First-principles data

Zr<sub>3</sub>SeS<sub>5</sub> (R3) (-0.5% (0001) biaxial strain) was studied in HSE06+D3, where its unit-cell edge length a equals 6.337 Å, its unit cell dimension c equals 18.25 Å, its crystal density equals 4.024 g/cm^3, its average nearest-neighbor distance equals 2.564 Å, its shortest S nearest-neighbour distance equals 2.549 Å and its maximum first-shell bond length around sulfur equals 2.553 Å.
infinite-layer LaNiO<sub>2</sub> was studied in PBEsol, where its unit-cell edge length a equals 3.885 Å, its unit cell dimension c equals 3.350 Å, its crystal density equals 7.540 g/cm^3, its average nearest-neighbor distance equals 2.098 Å, its shortest Ni nearest-neighbour distance equals 1.943 Å and its maximum first-shell bond length around nickel equals 1.943 Å. Experiment gives it a = 3.958, c = 3.363 Å (infinite-layer tetragonal, 300 K, powder XRD).
Within r2SCAN, NiRhF<sub>6</sub> (R-3) (-2.4% (0001) biaxial strain) is found to have a unit-cell edge length a of 4.798 Å, a unit cell dimension c of 13.73 Å, a crystal density of 5.016 g/cm^3, an average nearest-neighbor distance of 1.930 Å, a shortest F nearest-neighbour distance of 1.926 Å and a maximum first-shell bond length around fluorine of 1.960 Å.
ordered InAs<sub>0.25</sub>P<sub>0.25</sub>Sb<sub>0.5</sub> (I-4) (uniaxial [001] strain of +2%) was studied in r2SCAN, where its unit-cell edge length a equals 6.243 Å, its unit cell dimension c equals 12.76 Å, its crystal density equals 5.402 g/cm^3, its average nearest-neighbor distance equals 2.658 Å, its shortest P nearest-neighbour distance equals 2.589 Å and its maximum first-shell bond length around phosphorus equals 2.589 Å.
ordered CuGa<sub>0.5</sub>Al<sub>0.5</sub>O<sub>2</sub> (P-3m1) (under 12 GPa pressure) was studied in r2SCAN, where its unit-cell edge length a equals 2.833 Å, its unit cell dimension c equals 11.30 Å, its crystal density equals 6.086 g/cm^3, its average nearest-neighbor distance equals 1.852 Å, its shortest O nearest-neighbour distance equals 1.830 Å and its maximum first-shell bond length around oxygen equals 1.939 Å.
YSc<sub>5</sub>AlN<sub>7</sub> (R3m) was studied in r2SCAN, where its unit-cell edge length a equals 3.184 Å, its unit cell dimension c equals 54.47 Å, its crystal density equals 4.570 g/cm^3, its average nearest-neighbor distance equals 2.236 Å, its shortest Al nearest-neighbour distance equals 2.153 Å and its maximum first-shell bond length around aluminum equals 2.154 Å.
GeSi<sub>2</sub> (I-4m2) (uniaxial [001] strain of +2.4%) was studied in r2SCAN, where its unit-cell edge length a equals 3.875 Å, its unit cell dimension c equals 16.89 Å, its crystal density equals 3.374 g/cm^3, its average nearest-neighbor distance equals 2.388 Å, its shortest Ge nearest-neighbour distance equals 2.403 Å and its maximum first-shell bond length around germanium equals 2.407 Å.
Within r2SCAN, RuPt<sub>2</sub>Al<sub>3</sub> (P4/mmm) is found to have a unit-cell edge length a of 3.094 Å, a unit cell dimension c of 8.721 Å, a crystal density of 11.38 g/cm^3, an average nearest-neighbor distance of 2.599 Å and a mean interatomic distance between ruthenium and its 14 nearest neighbouring atoms of 2.776 Å.
chalcopyrite CuBSe<sub>2</sub> (uniaxial [110] strain of +3%) was studied in r2SCAN, where its unit-cell edge length a equals 5.369 Å, its unit cell dimension c equals 9.509 Å, its crystal density equals 5.631 g/cm^3, its average nearest-neighbor distance equals 2.161 Å, its shortest Cu nearest-neighbour distance equals 2.385 Å and its maximum first-shell bond length around copper equals 2.421 Å.
Na<sub>2</sub>AgCl<sub>3</sub> (Immm) (-1% (001) biaxial strain) was studied in HSE06, where its unit-cell edge length a equals 3.961 Å, its unit-cell edge length b equals 5.574 Å, its unit cell dimension c equals 12.03 Å, its crystal density equals 3.253 g/cm^3, its average nearest-neighbor distance equals 2.787 Å and its shortest Cl nearest-neighbour distance equals 2.787 Å.
niobium gallium carbide MAX phase (P6<sub>3</sub>/mmc) (+1.5% (0001) biaxial strain) was studied in r2SCAN, where its unit-cell edge length a equals 3.185 Å, its unit cell dimension c equals 13.36 Å, its crystal density equals 7.574 g/cm^3, its average nearest-neighbor distance equals 2.352 Å, its shortest C nearest-neighbour distance equals 2.196 Å and its maximum first-shell bond length around carbon equals 2.196 Å. When unstrained Nb2GaC (P63/mmc) is measured, a = 3.13, c = 13.56 Å and the density is 7.73 g/cm³ (theoretical density from lattice parameters).
LiBaP (P-6m2) was studied in r2SCAN, where its unit-cell edge length a equals 4.417 Å, its unit cell dimension c equals 4.514 Å, its crystal density equals 3.815 g/cm^3, its average nearest-neighbor distance equals 2.835 Å and its mean interatomic distance between barium and its 12 nearest neighbouring atoms equals 3.406 Å.
PNO (Cc) was studied in r2SCAN, where its unit-cell edge length a equals 6.548 Å, its unit-cell edge length b equals 6.565 Å, its unit cell dimension c equals 4.611 Å, its crystal density equals 2.699 g/cm^3, its average nearest-neighbor distance equals 1.567 Å and its β (conventional cell) equals 130.8 degrees.
Rb<sub>2</sub>TlI<sub>3</sub> (Immm) was studied in r2SCAN, where its unit-cell edge length a equals 5.148 Å, its unit-cell edge length b equals 7.278 Å, its unit cell dimension c equals 15.46 Å, its crystal density equals 4.335 g/cm^3, its average nearest-neighbor distance equals 3.604 Å and its mean interatomic distance between rubidium and its 6 nearest neighbouring atoms equals 3.667 Å.
Ru<sub>5</sub>Ni (P-6m2) (uniaxial [1-100] strain of +2.4%) was studied in r2SCAN, where its unit-cell edge length a equals 2.733 Å, its unit cell dimension c equals 12.48 Å, its crystal density equals 11.78 g/cm^3, its average nearest-neighbor distance equals 2.586 Å, its shortest Ru nearest-neighbour distance equals 2.555 Å and its maximum first-shell bond length around ruthenium equals 2.733 Å.
Cs<sub>3</sub>TlF<sub>4</sub> (R3m) was studied in HSE06, where its unit-cell edge length a equals 8.545 Å, its unit cell dimension c equals 10.40 Å, its crystal density equals 5.145 g/cm^3, its average nearest-neighbor distance equals 2.718 Å, its shortest Tl nearest-neighbour distance equals 2.430 Å and its maximum first-shell bond length around thallium equals 2.430 Å.
Within HSE06, Cd<sub>2</sub>ZnSeTe<sub>2</sub> (I-4m2) is found to have a unit-cell edge length a of 4.442 Å, a unit cell dimension c of 18.88 Å, a crystal density of 5.566 g/cm^3, an average nearest-neighbor distance of 2.677 Å, a shortest Te nearest-neighbour distance of 2.674 Å and a maximum first-shell bond length around tellurium of 2.816 Å.
NiCuAg<sub>3</sub> (Cm) (under 4 GPa pressure) was studied in r2SCAN, where its unit-cell edge length a equals 8.553 Å, its unit-cell edge length b equals 3.855 Å, its unit cell dimension c equals 5.997 Å, its crystal density equals 10.36 g/cm^3, its average nearest-neighbor distance equals 2.652 Å and its shortest Ni nearest-neighbour distance equals 2.646 Å.
Within HSE06, Na<sub>2</sub>TlInBr<sub>4</sub> (P2/m) (uniaxial [100] strain of +1.5%) is found to have a unit-cell edge length a of 7.806 Å, a unit-cell edge length b of 4.422 Å, a unit cell dimension c of 7.949 Å, a crystal density of 4.377 g/cm^3, an average nearest-neighbor distance of 3.118 Å and a shortest Br nearest-neighbour distance of 3.040 Å.
Within r2SCAN, SrAuCuSi<sub>2</sub> (I-4m2) (uniaxial [001] strain of -1.6%) is found to have a unit-cell edge length a of 4.307 Å, a unit cell dimension c of 9.957 Å, a crystal density of 7.270 g/cm^3, an average nearest-neighbor distance of 2.614 Å, a shortest Sr nearest-neighbour distance of 3.271 Å and a maximum first-shell bond length around strontium of 3.291 Å.
Within r2SCAN, zinc-blende Sn<sub>0.5</sub>Ge<sub>0.5</sub> is found to have a unit-cell edge length a of 6.127 Å, a crystal density of 5.525 g/cm^3, an average nearest-neighbor distance of 2.653 Å, a shortest Sn nearest-neighbour distance of 2.653 Å and a maximum first-shell bond length around tin of 2.653 Å.
Within r2SCAN, CuSn (P6/mmm) is found to have a unit-cell edge length a of 5.375 Å, a unit cell dimension c of 4.585 Å, a crystal density of 7.913 g/cm^3 and an average nearest-neighbor distance of 2.715 Å.
ScTe (scandium monotelluride) (P6<sub>3</sub>/mmc) (+1.6% (0001) biaxial strain) was studied in r2SCAN, where its unit-cell edge length a equals 4.197 Å, its unit cell dimension c equals 13.53 Å, its crystal density equals 5.553 g/cm^3, its average nearest-neighbor distance equals 2.933 Å, its shortest Te nearest-neighbour distance equals 2.910 Å and its maximum first-shell bond length around tellurium equals 3.001 Å. As measured, unstrained ScTe (P63/mmc) has a = 4.097, c = 13.602 Å (293 K, diffraction). As measured, unstrained ScTe (hexagonal, P63/mmc) has a density of 5.65 g/cm³ (298 K).
InGa<sub>6</sub>P<sub>7</sub> (Imm2) was studied in r2SCAN, where its unit-cell edge length a equals 3.895 Å, its unit-cell edge length b equals 27.32 Å, its unit cell dimension c equals 5.517 Å, its crystal density equals 4.242 g/cm^3 and its average nearest-neighbor distance equals 2.371 Å.
Within PBEsol, ordered In<sub>0.5</sub>Ga<sub>0.5</sub>S<sub>0.5</sub>Te<sub>0.25</sub>Se<sub>0.25</sub> (Pm) is found to have a unit-cell edge length a of 4.689 Å, a unit-cell edge length b of 3.973 Å, a unit cell dimension c of 10.43 Å, a crystal density of 5.469 g/cm^3, an average nearest-neighbor distance of 2.452 Å and a β (conventional cell) of 90.71 degrees.
BaPbWO6 (P312) (at 2 GPa) was studied in r2SCAN, where its unit-cell edge length a equals 5.521 Å, its unit cell dimension c equals 5.470 Å, its crystal density equals 7.179 g/cm^3, its average nearest-neighbor distance equals 2.038 Å, its shortest O nearest-neighbour distance equals 1.926 Å and its maximum first-shell bond length around oxygen equals 2.159 Å.
Hf2Mn3Ga (R-3m) (+1% biaxial strain in the (0001) plane) was studied in r2SCAN, where its unit-cell edge length a equals 4.927 Å, its unit cell dimension c equals 12.40 Å, its crystal density equals 11.30 g/cm^3, its average nearest-neighbor distance equals 2.609 Å, its shortest Hf nearest-neighbour distance equals 2.876 Å and its maximum first-shell bond length around hafnium equals 3.074 Å.
ScInTe<sub>2</sub> (Cm) was studied in r2SCAN, where its unit-cell edge length a equals 7.269 Å, its unit-cell edge length b equals 4.196 Å, its unit cell dimension c equals 8.519 Å, its crystal density equals 5.532 g/cm^3, its average nearest-neighbor distance equals 3.062 Å and its mean interatomic distance between scandium and its 6 nearest neighbouring atoms equals 2.948 Å.
Ba<sub>2</sub>OTe (P4/nmm) was studied in r2SCAN, where its unit-cell edge length a equals 5.072 Å, its unit cell dimension c equals 10.06 Å, its crystal density equals 5.367 g/cm^3, its average nearest-neighbor distance equals 2.795 Å, its shortest O nearest-neighbour distance equals 2.445 Å and its maximum first-shell bond length around oxygen equals 2.689 Å. Experimentally, Ba2OTe (P4/nmm) has a = 5.034, c = 9.944 Å (200 K, diffraction).
AuI (gold(I) iodide) (Cmme) was studied in rVV10, where its unit-cell edge length a equals 5.902 Å, its unit-cell edge length b equals 6.272 Å, its unit cell dimension c equals 7.153 Å, its crystal density equals 8.124 g/cm^3 and its average nearest-neighbor distance equals 2.688 Å. Experimentally, AuI (tetragonal, P42/ncm) has a density of 8.25 g/cm³.
ZrAgCu (I4mm) was studied in r2SCAN, where its unit-cell edge length a equals 3.398 Å, its unit cell dimension c equals 8.871 Å, its crystal density equals 8.514 g/cm^3 and its average nearest-neighbor distance equals 2.756 Å.
ordered Mg<sub>0.5</sub>Cd<sub>0.5</sub>S<sub>0.5</sub>Se<sub>0.5</sub> (Pmm2) was studied in r2SCAN, where its unit-cell edge length a equals 4.173 Å, its unit-cell edge length b equals 4.193 Å, its unit cell dimension c equals 5.867 Å, its crystal density equals 4.007 g/cm^3 and its average nearest-neighbor distance equals 2.512 Å.